DFT results

| compound | symmetry | observed | functional | remark | result |
|---|---|---|---|---|---|
| Ni2Sn3 | P63/mmc | - | r2SCAN | without LO-TO splitting | maximum zone-center phonon frequency (no LO-TO splitting) 215 cm-1 |
| CdCsNaS2 | I-4m2 | - | mBEEF | - | directional harmonic mean hole mass ⟨1/mh*⟩⁻¹ 1.262 m_0 |
| chalcopyrite As2GeZn | - | band gap 1.15 eV | HISS | - | calculated minimum direct energy gap 1.503 eV |
| MgYNi2Bi2 | P-3m1 | - | r2SCAN | - | crystal density 8.897 g/cm^3; average nearest-neighbor distance 2.746 Å; a-axis length 4.450 Å; unit cell dimension c 7.059 Å; mean bond length between the Y site and its 14 nearest neighbours 3.358 Å |
| PoAlGaS4 | I-4 | - | r²SCAN+D3(BJ) | doubtful: it includes the strain energy of another functional's geometry | formation energy -0.83 eV/atom |
| CaGaN3Sr2 | P4/mmm | - | LDA | - | calculated bandgap 0.00 eV |
| Be2Si | Fm-3m | - | r2SCAN | - | formation energy 0.25 eV/atom |
| PbS8SnW2 | P1 | - | r²SCAN+rVV10 | - | bulk modulus B 30 GPa |
| BaYAgSe3 | Cmcm | a = 4.239 Å (single crystal, 115 K, single-crystal X-ray diffraction, on the paper's own axes) | r2SCAN | - | crystal density 5.808 g/cm^3; average nearest-neighbor distance 2.773 Å; a-axis length 4.274 Å; cell length b 14.21 Å; unit cell dimension c 10.75 Å; mean distance between the Se site and its first-shell neighbors 2.878 Å |
| AsGeMgP | I212121 | - | PBEsol | - | formation energy -0.26 eV/atom |
| RbInO2 | R-3m | - | GW (G0W0@PBEsol) | - | calculated minimum direct energy gap 3.626 eV |
| BCo2 | I4/mcm | ordered moment 0.764 μB (for Co, saturation magnetization) | LDA | - | density of electronic states g(E) within roughly 0.2 eV on either side of the Fermi level 1.084 states/eV per atom; spin polarization near the Fermi level -49.92 %; max. atomic spin moment ms 0.880 Bohr magnetons |